Compound  Space group  System  Theory  Result  observed
monoclinic Rb2NbVO6  P21/m  -  r2SCAN  density 4.01 g/cm^3; energy above the convex hull of competing phases 10 meV atom⁻¹; crystal binding energy relative to isolated atoms 5.59 eV atom⁻¹  -
NaLiWO4  Cmcm  -  r2SCAN  density 4.86 g/cm^3; energy above the convex hull of competing phases 80 meV atom⁻¹; crystal binding energy relative to isolated atoms 5.44 eV atom⁻¹  -
Tl2MgSi3Se8  C2/c  -  r²SCAN+rVV10  net magnetic moment μ 0.00 μ_B/atom  -
NaZnMoO4(OH)  Pnma  -  r²SCAN+rVV10  formation energy -1.92 eV atom⁻¹  -
monoclinic ScBr3  C2/m  -  r²SCAN+D4  V/N 30.9 Å³ per atom  -
hexagonal CaHgC4  P6/mmm  -  r2SCAN  V/N 14.4 Å³ per atom  -
Ti4CuP  P4/mcc  -  r2SCAN  density 5.30 g/cm^3; energy above the convex hull of competing phases 137 meV atom⁻¹; crystal binding energy relative to isolated atoms 4.86 eV atom⁻¹; Fermi-level density of states 0.94 per eV per atom  -
tetragonal HgAl2Te4  P-42m  -  DD-r²SCANH with spin-orbit coupling  calculated band gap 1.55 eV  -
BaNi2  P21/m  -  r2SCAN  net magnetic moment μ 0.37 μ_B/atom  -
In2TaMoS4  P-6m2  -  r2SCAN  solar absorptance of a flat surface 52 %; Q_LSP (−ε′/ε″) at 633 nm 0.00; power reflection coefficient at 633 nm 36 %; visible light transmission (VLT) at 10 nm film thickness 42 %  -
orthorhombic SrCeO3  Pnma  -  HSE06  calculated direct band gap 4.22 eV  -
tetragonal MgNi2Be4  I4/mmm  -  r2SCAN  formation energy -0.13 eV atom⁻¹  -
CaAl2O4-II  -  -  r2SCAN  total (electronic + ionic) dielectric constant 9.4  -
CoP2  Pnnm  -  r2SCAN  V/N 13.0 Å³ per atom  -
monoclinic WOBr3  C2/m  -  r2SCAN  V/N 27.1 Å³ per atom  -
orthorhombic SbSeBr  Pnma  -  HSE06+D3  V/N 27.1 Å³ per atom  -
PbTaS2  P63/mmc  -  r²SCAN+rVV10  net magnetic moment μ 0.00 μ_B/atom  -
LiCaCd  Cmcm  -  r2SCAN  formation energy -0.25 eV atom⁻¹  -
BaNiGe  Pnma  -  r²SCAN, from the optical spectrum  intraband plasma frequency 1.88 eV  -
matlockite-type BaHBr  -  -  r²SCAN+rVV10  V/N 24.9 Å³ per atom  volume = 25.30 Å³/atom (diffraction)
glaserite-type K3LuV2O8  -  -  r²SCAN, of the electrons alone, at long wavelengths  refractive index 1.796; optical anisotropy Δn 0.016  -
hexagonal WMoTe4  P-6m2  -  rev-vdW-DF2  net magnetic moment μ 0.00 μ_B/atom  -
orthorhombic BiMg2O2(PO4)  Pnma  -  r2SCAN  net magnetic moment μ 0.00 μ_B/atom  -
tetragonal BaNiCuP2  I-4m2  wavelength: 633, thickness: 10  PBEsol, from the optical spectrum  intraband plasma frequency 4.38 eV  -